orthorhombic platinum monosilicide (Pnma, orthorhombic), (0 1 0)-oriented surface, 7.2 Å film | DFT (PBEsol) | near-Fermi-level density of states (DOS, window half-width ≈ 0.2 eV): 0.366 states/eV per atom
TiIn (P4/mmm), (110) surface, 4.2 Å film | DFT (PBEsol) | work function φ: 4.20 eV
TiO2 (Pnma), (001) surface, 18.0 Å film | DFT (PBEsol) | ionization potential: 6.65 eV [lab value: TiO2 (P42/mnm): ionisation energy 7.57 eV (single crystal, (001) face, UPS work function plus XPS valence-band edge)]
vacancy-ordered double perovskite caesium hexachloroplumbate(IV), (1 1 1)-oriented surface, 12.5 Å film | HSE06@PBE | E_vac − E_CBM: 5.31 eV
MoNiSi (molybdenum nickel silicide) (F-43m, cubic), (1 1 0)-oriented surface, 9.9 Å film | DFT (r2SCAN) | net magnetization: 0.39 μB per atom
Ta6CN2 (P312, trigonal), neutral N-site vacancy (site 1 of 2), 27-atom cell, from the pure elements | revTPSS (remark: doubtful: it includes the strain energy of another functional's geometry) | energy of formation: 3.77 eV
wolframite nickel(II) tungstate, neutral Ni-site vacancy, 24-atom cell | hybrid DFT (HSE06) (remark: not the ground state) | calculated widest gap in the density of states around E_F: 2.257 eV | calculated energy separation between the highest filled and lowest empty states: 0.000 eV | net magnetic moment of the simulation cell (spin only): 4 μB | maximum atom-resolved spin moment: 1.649 μB [lab value: undoped NiWO4 (monoclinic wolframite, P2/c): band gap 3.0 eV (powder, 300 K, optical absorption)]
isoferroplatinum (FePt3) | DFT (PBEsol) | lattice constant a: 3.855 Å | calculated density: 18.59 g/cc | mean distance to the closest neighbouring atom: 2.726 Å | average distance from Pt to its 12 nearest neighbors: 2.726 Å [lab value: a = 3.86 Å (L1_2 cubic), density 18.42 g/cm³ (isoferroplatinum, calculated from X-ray cell)]
Sc2InN3 (scandium indium nitride) (C2/m, monoclinic), (1 0 0)-oriented surface, 14.4 Å film | DFT (PBEsol) | surface energy σ: 2.17 J m-2
PbSiN2 (P3m1, trigonal), free-standing 2D crystal, 1 layer | PBE+D3(BJ) | ΔE_f: -0.09 eV per atom
Ga6PAs5 (P3m1, trigonal), neutral As-site vacancy (site 2 of 5), 36-atom cell, from the pure elements | DFT (PBEsol) (remark: doubtful) | energy of formation: 3.05 eV
intermetallic PtFe3, (111)-oriented slab, about 8 Å thick, with Au for the outermost Pt | DFT (PBE) | calculated band-gap energy: 0.00 eV
layered LiCoO2 (R-3m), neutral O interstitial, under +2% of biaxial strain in the (0001) plane, 28-atom cell, from the pure elements | DFT (r2SCAN) (remark: doubtful: it includes the strain energy of another functional's geometry) | energy of formation: 1.45 eV
HfSnSi2O8 (I-4m2, tetragonal), B-for-Si substitution (site 1 of 2), 1 in 6 | DFT (PBEsol) | substitution energy E_sub: 3.80 eV
wurtzite GaN (P63mc), C substituting for N, 1 in 18 | DFT (PBE) | lattice constant a: 3.221 Å | unit-cell parameter c: 5.270 Å | average distance from the impurity site to the 4 nearest atoms: 1.976 Å | ΔV_atom/V_atom: 0.521 %
Hf4ZrN5 (hafnium zirconium nitride) (I4/mmm, tetragonal), O-for-N substitution (next to 2 Hf and 4 Zr), 10% O | DFT-LDA | near-Fermi-level density of states (DOS, window half-width ≈ 0.4 eV): 0.313 states/eV per atom
Ti4Mo3WC4N4 (P3m1, trigonal) | DFT (PBE) | near-Fermi-level density of states (DOS, window half-width ≈ 0.4 eV): 0.340 states/eV per atom | spin polarization P close to the Fermi level: -1.10 % | maximum atom-resolved spin moment: 0.551 μB | E_mix (ref. TiWCN and TiMoCN, both P3m1): -0.733 meV atom⁻¹
In7Te10 (indium telluride) (R32, rhombohedral), Sb-for-Te substitution (site 2 of 5), 1 in 20 | DFT (PBEsol) | lattice constant a: 14.93 Å | unit-cell parameter c: 18.86 Å | average distance from the impurity site to the 2 nearest atoms: 2.820 Å | ΔV_atom/V_atom: 1.117 %
Nb2VCN2 (I4/mmm) | PET-OMat-S (machine-learned potential) | average volume per atom: 10.6 Å³/atom
La5Sb3 (lanthanum antimonide) (P63/mcm, hexagonal), Pb-for-Sb substitution, 1 in 12 | DFT (r2SCAN) | lattice constant a: 9.598 Å | unit-cell parameter c: 6.694 Å | average distance from the impurity site to the 11 nearest atoms: 3.545 Å | ΔV_atom/V_atom: 0.516 %
Be3ZnSTeSe2 (Cm), (010) surface, 15.2 Å film | r2SCAN+D4 | surface energy σ: 0.80 J m-2
WMo3Te8 (tungsten molybdenum telluride) (Pmm2, orthorhombic), neutral Mo-site vacancy (site 2 of 3), 24-atom cell, from the pure elements | DFT (PBEsol) (remark: doubtful: it includes the strain energy of another functional's geometry) | energy of formation: 3.33 eV
SnGeSb4Se4Te4 (Cm, monoclinic) | hybrid DFT (HSE06) (remark: doubtful: the gap is so narrow that the bands may be crossed or inverted) | calculated smallest direct gap: 0.118 eV
InGaAl2O6 (indium gallium aluminum oxide) (R3, rhombohedral), Cd-for-Al substitution (site 1 of 2), 1 in 8 | PBE+D3 | net magnetic moment of the simulation cell (spin only): 1 μB | maximum atom-resolved spin moment: 0.133 μB